First-principles data

[DFT-LDA] CrF5 (C2/m): maximum local spin moment = 0.919 μ_B
[PET-OMat-S (machine-learned potential)] Zn6Co5Mn (Cmmm): shear modulus (VRH average) = 52.94 GPa, Hill-averaged Young's modulus = 141.7 GPa, Poisson's ratio from the Hill-averaged bulk and shear moduli = 0.339, polycrystalline longitudinal elastic wave velocity vl = 5.068 km/s, polycrystalline transverse sound velocity = 2.504 km/s, Debye temperature from elastic constants = 363.9 K
[rev-vdW-DF2] Sb2Sc2Se3Te3 (R3m): average volume per atom = 27.8 Å3/atom
[rVV10] In3AuZr4 (P4/mmm): average DOS within approximately ±0.2 eV of the Fermi level = 0.687 states/eV per atom
[r2SCAN meta-GGA] CsRbV2N4 (F-43m), -2.4% biaxial strain in the (001) plane: average volume per atom = 17.5 Å3/atom
[DFT-LDA] Ga6PAs5 (C2): electron effective mass m* = 0.02 m₀
[PBE0] CuReO4 (copper(I) perrhenate) (I4_1cd): B0 = 35 GPa [observed: bulk modulus 26 GPa (295 K, synchrotron X-ray diffraction in a diamond anvil cell with helium)]
[SevenNet-0 (machine-learned potential)] V2U (Fd-3m): lowest q = 0 optical phonon frequency ν_opt (minus sign if imaginary) = 54.64 cm⁻¹
[HSE06 hybrid DFT] ReBaF6 (R-3): net magnetization = 0.38 Bohr magnetons per atom
[r2SCAN meta-GGA] Al5Ni2RhCo2 (P4mm) (remark: doubtful): average DOS within approximately ±0.2 eV of the Fermi level = 0.314 states/eV per atom, near-EF spin polarization = 18.07 %, maximum local spin moment = 0.852 μ_B
[r2SCAN meta-GGA] VNb2TaN4 (Pmm2), (001)-plane biaxial strain: +3%: average volume per atom = 10.8 Å3/atom
[r2SCAN meta-GGA] BaAg4Se3 (Cmcm): formation energy from the elements = -0.70 eV/atom
[HSE06 hybrid DFT] GaNiMgO4 (Imma): maximum local spin moment = 0.883 μ_B
[PET-MAD-S 1.6+D3(BJ) (machine-learned potential)] HfS3 (hafnium trisulfide) (P2_1/m), +0.5% strain applied along the [010] axis: average volume per atom = 20.4 Å3/atom
[MVS] Cu7Nb (Fm-3m), using the CrCu7 cell parameters: average DOS within approximately ±0.2 eV of the Fermi level = 0.951 states/eV per atom
[HSE06+D3] C18H16O4S2 (P21/c), at 2 GPa: calculated band-gap energy = 3.45 eV
[r2SCAN meta-GGA] CoAu2Pd (P4/mmm): net magnetization = 0.52 Bohr magnetons per atom
[HSE06 hybrid DFT] CuKRb2Cs2Sb2 (R-3m), (10-10)-plane biaxial strain: -2%: calculated band-gap energy = 1.40 eV
[r2SCAN meta-GGA] ZrN (P63/mmc): calculated band-gap energy = 0.00 eV [observed: ZrN (Fm-3m): band gap 0 eV (a metal, no gap)]
[WC] MgZrPdAg (F-43m): average volume per atom = 17.8 Å3/atom
[HSE06+D3(BJ)] C12H10CuN12 (P-1): hole effective mass (harmonic mean over directions) = 3.347 m₀, maximum local spin moment = 0.748 μ_B
[MACE-MPA-0 (machine-learned potential)] RhPdNi2Ge2 (P4mm), -0.75% uniaxial strain along [100]: average volume per atom = 13.6 Å3/atom
[PBEsol0] ordered Rb1.5Na0.5S (P-4m2), using the Cs3NaS2 cell parameters: calculated band-gap energy = 3.11 eV
[HSE06 hybrid DFT] TaCsI6 (C2/m): density = 4.328 g/cm3, nearest-neighbor distance averaged over all atoms = 2.902 angstrom, unit-cell parameter a = 11.94 angstrom, b-axis lattice constant = 8.632 angstrom, cell parameter along the c axis = 9.875 angstrom, β angle of the conventional unit cell = 125.8 °
[PET-OMat-S (machine-learned potential)] ZrTb3As4 (Cmmm): average volume per atom = 23.6 Å3/atom
[HSE06 hybrid DFT] Al5Ni3IrRu (P-1), P-1 site ordering, fraction of unlike pairs = 33% (remark: doubtful: it includes the strain energy of another functional's geometry): energy relative to the ordered Cm structure = 1.854 meV per atom
[vdW-DF-C09] FeOI (P2/c): maximum local spin moment = 3.583 μ_B
[optPBE-vdW] ordered PbGe0.25Si1.75 (P3m1) (remark: doubtful: it includes the strain energy of another functional's geometry): formation energy from the elements = 0.33 eV/atom
[r2SCAN meta-GGA] Cu5Pt7 (P3m1), on the lattice of Cu5Co7: average DOS within approximately ±0.4 eV of the Fermi level = 0.516 states/eV per atom
[PET-MAD-S 1.6 (machine-learned potential)] AlIn3N2Sb2 (Cm): formation energy from the elements = -0.06 eV/atom
[HSE06 hybrid DFT] AlCo4U (F-43m): average DOS within approximately ±0.2 eV of the Fermi level = 0.601 states/eV per atom
[MEAM (force field)] 4H hexagonal silver: average volume per atom = 16.9 Å3/atom [observed: volume 18.04 Å³/atom (diffraction)]